Calculated properties

Compound & Space group & Case & lab value & Method & Remark & Calculated band gap [eV] \\
\hline
Mg3Cd4SeTe6 & Cm & - & - & DFT (PBEsol) & - & 1.2 \\
orthorhombic ordered SrZr$_{0.5}$Ti$_{0.5}$O$_{3}$ & Amm2, no. 38 & - & - & PBEsol0 & - & 5.1 \\
Ti3SiSe8 & C2/m & -2.4% biaxial strain in the (100) plane & - & DFT (PBEsol) & - & 0.0 \\
InTeI & - & two-dimensional crystal & - & RPBE & - & 1.9 \\
rhombohedral Li$_{2}$MnCo$_{3}$O$_{8}$ & R3m, no. 160 & - & - & DFT (PBEsol) & - & 0.0 \\
β-SnSe & Cmcm & +0.8% uniaxial strain along [001] & unstrained SnSe (orthorhombic (GeS-type, Pnma)): band gap = 0.89 eV (single crystal, 300 K, optical absorption) & DFT (LDA) & doubtful & 0.3 \\
monoclinic Ta$_{6}$Mo & C2/m, no. 12 & +2% strain applied along the [010] axis & - & DFT (PBEsol) & - & 0.0 \\
rock salt ScSb & - & +2% strain applied along the [001] axis & - & DFT (LDA) & - & 0.0 \\
MoWS2Se2 & P-6m2 & - & MoWS2Se2 (alloy, P63/mmc): optical gap = 1.74 eV (nanostructure, UV-Vis absorbance) & hybrid DFT (HSE06) & - & 1.3 \\
MoO$_{3}$ & - & two-dimensional crystal, in-plane strain: +1%, biaxial & - & HSE06@PBE & - & 3.4 \\
gamma-GaSe & R3m, no. 160 & - & band gap = 2.1 eV (Photoluminescence) & HSE06@PBE & - & 1.7 \\
cubic HfO$_{2}$ & Fm$\bar{3}$m, no. 225 & - & HfO2 (phase not stated): band gap = 5.5 eV & r²SCANh & - & 5.2 \\
tetragonal ordered YSc$_{2.5}$Ga$_{0.5}$N$_{4}$ & P4/mmm, no. 123 & - & - & DFT (PBEsol) & doubtful: the gap is so narrow that the bands may be crossed or inverted & 0.1 \\
monoclinic ordered Mg$_{0.8}$Zn$_{0.2}$Se & C2/m, no. 12 & - & - & DFT (r2SCAN) & - & 1.6 \\
hexagonal ordered Ta$_{0.5}$Nb$_{0.5}$N & P$\bar{6}$m2, no. 187 & (0001) plane strained biaxially by -1% & - & DFT (PBE) & - & 0.0 \\
monoclinic ScInO$_{3}$ & Cm, no. 8 & - & - & DFT (r2SCAN) & - & 3.1 \\
hexagonal SrMg$_{4}$Hf & P$\bar{6}$m2, no. 187 & - & - & DFT (PBE) & - & 0.0 \\
trigonal Ti$_{3}$CN$_{2}$ & P$\bar{3}$m1, no. 164 & (0001) plane strained biaxially by +1.5% & - & DFT (PBE) & - & 0.0 \\
cubic AlP & - & (110) in-plane biaxial strain of +1.6%, no out-of-plane cell relaxation & unstrained AlP (zincblende, F-43m): band gap = 2.45 eV (298 K, indirect) & GW (G0W0@LDA) & - & 2.4 \\
tetragonal Sr$_{2}$ZrSnO$_{6}$ & I4/m, no. 87 & (001) in-plane biaxial strain of +1.5%, no out-of-plane cell relaxation & - & HSE06@PBE & - & 5.8 \\
MnFeCo4Ni2 & P3m1 & -1% biaxial strain in the (0001) plane & - & DFT (LDA) & - & 0.0 \\
CuPt-ordered GaP$_{0.5}$As$_{0.5}$ & R3m, no. 160 & - & GaP0.5As0.5 (alloy, F-43m): band gap = 2.0 eV (300 K) & HSEsol & - & 1.5 \\
cubic BaTiO3 & Pm-3m & - & band gap = 3.41 eV (thermal gap from high-temperature equilibrium conductivity (above 600 C), conductivity minimum vs PO2) & hybrid DFT (HSE06) & - & 3.2 \\
wurtzite AlN & P6$_{3}$mc, no. 186 & (0001) in-plane biaxial strain of +1.5%, no out-of-plane cell relaxation & unstrained AlN (2H, P63mc): band gap = 6.05 eV (direct) & GW (G0W0@PBE) & - & 5.1 \\